1. HfNb4 (R-3m), on the lattice of TiNb4: HSE06 hybrid DFT theoretical E_gap 0.00 eV
2. ZrTiCo2Si2 (Imma): DFT (PBEsol) theoretical E_gap 0.00 eV
3. MgYPd2 (P4/mmm): DFT-LDA theoretical E_gap 0.00 eV
4. NaYF4 (P4/mmm): CAM-B3LYP theoretical E_gap 12.36 eV
5. ilmenite CdSnO3 (R-3): DFT (PBEsol) theoretical E_gap 1.08 eV; vs experiment: band gap = 3.07 eV (ilmenite)
6. Al5P2AsSb2 (I-4m2): evGW0@r2SCAN theoretical E_gap 1.64 eV
7. YZn2Ge (P4/mmm): MN12-SX theoretical E_gap 0.00 eV
8. Ba2N2Cl (C2/c): r2SCAN+SOC theoretical E_gap 0.00 eV
9. SnZrI4Cl2 (P-1): HSE06 hybrid DFT theoretical E_gap 1.86 eV
10. TiZr2N (Immm): LAK theoretical E_gap 0.00 eV
11. layered LiNbO2, -3% strain along the [11-20] axis, no transverse cell relaxation: r2SCANh theoretical E_gap 2.26 eV
12. SrMgZnGa2 (I-4m2), (110) plane strained biaxially by +0.75%: HISS theoretical E_gap 0.00 eV
13. NaAlI4 (I-4): SG4 (remark: doubtful: it relaxed to a cell whose proportions differ from the given one's by over 8%) theoretical E_gap 3.88 eV
14. InGaAl2P4 (P-42m): DD-r2SCANH theoretical E_gap 2.41 eV
15. BaSr2Pb3Se4S2 (C2): r2SCAN meta-GGA theoretical E_gap 1.96 eV
16. RbTlS2 (P-6m2): SCAN theoretical E_gap 1.54 eV
17. KRb3Ag4Se4 (I4mm), +1.8% shear deformation between [001] and [110]: optPBE-vdW theoretical E_gap 0.48 eV
18. AgCuCl6 (R-3): HSE06 hybrid DFT (remark: doubtful: a missing or small moment may come from starting with too little spin, or none) theoretical E_gap 0.00 eV
19. SrCu2O3 (Pmmn), -1.5% uniaxial strain along [001], other dimensions held: HSE06 hybrid DFT theoretical E_gap 0.00 eV
20. beta-HgS (F-43m), +1% uniaxial strain along [001]: SCAN theoretical E_gap 0.00 eV; vs experiment: HgS (F-43m): optical gap = 0.54 eV (film, absorption edge from transmission and reflection)
21. Ca2La2Ru (P4/mmm): HSE06 hybrid DFT theoretical E_gap 0.00 eV
22. PtZnSi4N4 (P4_2/mcm): DFT (PBEsol) theoretical E_gap 1.49 eV
23. SrCaYAgSe4 (P2/m): HSE06 hybrid DFT theoretical E_gap 1.83 eV
24. ZrSc2Al9 (P-3m1): HSE06 hybrid DFT theoretical E_gap 0.00 eV